Computed values

We ran r2SCAN meta-GGA on CuIn [P6/mmm] (remark: without LO-TO splitting) and found that its highest zone-center phonon is 214 cm⁻¹. We ran DFT (PBEsol) on Sc2O2Te [P-3m1] (remark: without LO-TO splitting) and found that its highest zone-center phonon is 469 cm⁻¹. When SrBeSbH [P3m1] (+3% uniaxial strain along [0001], other dimensions held) is calculated with r2SCAN meta-GGA (remark: without LO-TO splitting), the highest zone-center phonon is 1470 cm⁻¹. We ran r2SCAN meta-GGA on Sr2Sb2O5 [C2/m] (remark: without LO-TO splitting) and found that its highest zone-center phonon is 647 cm⁻¹. When Y3LiAl2 [P4/mmm] (on the lattice of Sc3LiAl2) is calculated with HSE06 hybrid DFT (remark: without LO-TO splitting), the highest zone-center phonon is 396 cm⁻¹. We ran HSE03 on Rb3CuI2 [Immm] (on the lattice of Rb3AuI2) (remark: without LO-TO splitting) and found that its highest zone-center phonon is 77 cm⁻¹. When AgNi5 [Pmmm] is calculated with MACE-MPA-0 (machine-learned potential) (remark: without LO-TO splitting), the highest zone-center phonon is 253 cm⁻¹. We ran DFT (PBEsol) on K4IBrCl2F4 [Amm2] (-4.5% biaxial strain in the (001) plane) (remark: without LO-TO splitting) and found that its highest zone-center phonon is 373 cm⁻¹. We ran r²SCAN+rVV10 on Ti2SnS5Se [P3m1] (remark: without LO-TO splitting) and found that its highest zone-center phonon is 383 cm⁻¹. When CdIn2GeN4 [I-42m] is calculated with r2SCAN meta-GGA (remark: without LO-TO splitting), the highest zone-center phonon is 708 cm⁻¹. When La7In [Fm-3m] (+3% uniaxial strain along [110]) is calculated with HISS (remark: without LO-TO splitting), the highest zone-center phonon is 92 cm⁻¹. When MgZrZn [P4/nmm] is calculated with r2SCAN meta-GGA (remark: without LO-TO splitting), the highest zone-center phonon is 243 cm⁻¹. We ran SevenNet-l3i5+D3(BJ) (machine-learned potential) on Mg3HgO4 [P3m1] (remark: without LO-TO splitting) and found that its highest zone-center phonon is 596 cm⁻¹. We ran DFT (PBEsol) on In3Ga3P4Sb2 [P3m1] (remark: without LO-TO splitting) and found that its highest zone-center phonon is 354 cm⁻¹. We ran DFT (PBEsol) on ScVO4 [P2/c] (remark: without LO-TO splitting) and found that its highest zone-center phonon is 846 cm⁻¹. In experiments on ScVO4 (I41/a), the highest zone-centre phonon is 826.1 cm⁻¹ (powder, Raman). When Te [P3_121] (+3% shear strain between [0001] and [1-100]) is calculated with HSE06 hybrid DFT (remark: without LO-TO splitting), the highest zone-center phonon is 158 cm⁻¹. Experimentally, unstrained Te (crystalline tellurium, P3121) has a highest zone-centre phonon of 142 cm⁻¹ (Raman scattering).